Computed values

When GdCuOSe in P4/nmm is calculated with PBEsol+SOC, the largest spin moment on one atom is 6.720 μB and the largest orbital moment on one atom, in size is 0.027 μB. We ran r2SCAN on Pb4ZnCuO6 in C2/m, monoclinic and found that its largest spin moment on one atom is 0.546 μB. We ran HSE06 on rhombohedral LaFeO3 and found that its largest spin moment on one atom is 4.190 μB. In experiments on LaFeO3 (Pnma), the ordered moment is 3.77 μB (powder, for Fe, time-of-flight neutron diffraction). When FeC2N2S2 in C2/m (+0.75% uniaxial strain along [100]) is calculated with r2SCAN+rVV10 (remark: not the ground state), the largest spin moment on one atom is 3.397 μB, the energy relative to the unstrained cell is 0.354 meV/atom and the uniaxial stress, positive in tension is 0.937 GPa. In the lab, unstrained FeC2N2S2 (C2/m) shows an ordered moment of 4.95 μB (for Fe, 10 K, neutron powder diffraction). When OsAlCl6 in R-3m, rhombohedral (in the unit cell of OsTlCl6) is calculated with AM05, the largest spin moment on one atom is 1.838 μB. We ran r2SCAN on Ba2V3O9 in P21, monoclinic (+1% isotropic strain within the (001) plane) and found that its largest spin moment on one atom is 0.769 μB, its energy relative to the unstrained cell is 1.086 meV/atom and its mean in-plane stress, positive in tension is 1.140 GPa. We ran DD-r2SCANH on GdCuO2 in P63/mmc, hexagonal (external pressure of 4.5 GPa) and found that its largest spin moment on one atom is 6.937 μB. We ran PBEsol+SOC on Ba3Mn2O8 in R-3m and found that its largest spin moment on one atom is 1.557 μB and its largest orbital moment on one atom, in size is 0.034 μB. When BaMoF6 in R-3 is calculated with HSE06, the largest spin moment on one atom is 1.288 μB. We ran HSE06 on Na2CrOCl5 in Cm, monoclinic and found that its largest spin moment on one atom is 1.074 μB. We ran HSE03 on CaPr2S3 in P-3m1, trigonal and found that its largest spin moment on one atom is 2.012 μB. We ran LC-ωPBE on Rb2VF4 in I4/mmm, tetragonal (-0.5% isotropic strain within the (001) plane) and found that its largest spin moment on one atom is 2.441 μB, its energy relative to the unstrained cell is 0.307 meV/atom and its mean in-plane stress, positive in tension is -0.570 GPa. When La2CoNiO6 in R-3, rhombohedral (+1.2% [11-20]/[1-100] shear strain) is calculated with HISS, the largest spin moment on one atom is 1.695 μB, the energy relative to the unstrained cell is 0.382 meV/atom and the shear stress is 0.922 GPa. When CaMnBr5Cl in P1, triclinic is calculated with rVV10, the largest spin moment on one atom is 2.913 μB. When MnTe in Cmc21, orthorhombic (uniaxial [100] strain of +0.8%) is calculated with optB88-vdW+U, the largest spin moment on one atom is 4.535 μB, the energy relative to the unstrained cell is 0.171 meV/atom and the uniaxial stress, positive in tension is 0.238 GPa. Experiment gives unstrained MnTe (NiAs type, P63/mmc) an ordered moment of 5 μB (for Mn). When Ru3NbN4 in Pm-3m is calculated with r2SCAN (remark: doubtful), the largest spin moment on one atom is 0.685 μB. When Ba2ErPO6 in Fm-3m (+1.6% uniaxial strain along [110]) is calculated with OFR2, the largest spin moment on one atom is 2.860 μB, the energy relative to the unstrained cell is -64.64 meV/atom and the uniaxial stress, positive in tension is 3.743 GPa. We ran OFR2 on BaSrCaFeO5 in Imm2, orthorhombic (remark: doubtful: the k-mesh, or the interpolation on it, may be too coarse) and found that its largest spin moment on one atom is 2.385 μB. We ran PBEsol+SOC on MnPdO4 in P-1, triclinic and found that its largest spin moment on one atom is 2.676 μB and its largest orbital moment on one atom, in size is 0.016 μB. We ran mTASK on spinel Ni2GeO4 (+2% (001) biaxial strain, out-of-plane dimension fixed) and found that its largest spin moment on one atom is 1.741 μB. As measured, unstrained Ni2GeO4 (spinel, Fd-3m) has an ordered moment of 2.2 μB (for Ni, neutron diffraction). We ran HSEsol on Cu2CrScO4 in C2/m, monoclinic and found that its largest spin moment on one atom is 2.890 μB. We ran PBEsol on MgMnC2O6 in R-3, rhombohedral (-1% isotropic strain within the (10-10) plane) and found that its largest spin moment on one atom is 4.325 μB, its energy relative to the unstrained cell is 1.177 meV/atom and its mean in-plane stress, positive in tension is -1.968 GPa. When Mg2Mn2SeTe3 in P-4m2, tetragonal (in the unit cell of Mg2Zn2SeTe3) is calculated with HLE16, the largest spin moment on one atom is 4.571 μB. When Cu2CoCrO4 in C2/m, monoclinic (-1.2% isotropic strain within the (001) plane) is calculated with r2SCAN, the largest spin moment on one atom is 2.489 μB, the energy relative to the unstrained cell is 2.660 meV/atom and the mean in-plane stress, positive in tension is -3.518 GPa. We ran rVV10 on CrSiTe3 in R-3, rhombohedral (uniaxial [1-100] strain of +1.6%) and found that its largest spin moment on one atom is 3.126 μB, its energy relative to the unstrained cell is 1.774 meV/atom and its uniaxial stress, positive in tension is 1.240 GPa. Measurements on unstrained CrSiTe3 (rhombohedral van der Waals layered, R-3) find an ordered moment of 2.8 μB (single crystal, for Cr, 2 K, isothermal magnetization). We ran HSE06 on VHf2S3Se3 in P3m1, trigonal and found that its largest spin moment on one atom is 1.390 μB. When CsOsF6 in R-3 (-3% uniaxial strain along [1-100]) is calculated with vdW-DF-cx, the largest spin moment on one atom is 2.166 μB. When RbCrTe2 in R3m, rhombohedral is calculated with SCAN, the largest spin moment on one atom is 3.361 μB. When CoSnO3 in R-3 is calculated with r2SCAN, the largest spin moment on one atom is 2.637 μB. We ran PBEsol on PbSb2O6-type MnSb2O6 and found that its largest spin moment on one atom is 4.355 μB. Measurements on MnSb2O6 (trigonal chiral P321) find an ordered moment of 4.6 μB (for Mn, 2.6 K, neutron powder diffraction). We ran r2SCAN+D3(BJ) on CdLa2VO6 in R-3 (on the lattice of MgLa2VO6) and found that its largest spin moment on one atom is 0.796 μB. When MnAgZnIn in P4mm, tetragonal is calculated with r2SCAN+SOC, the largest spin moment on one atom is 3.712 μB and the largest orbital moment on one atom, in size is 0.007 μB.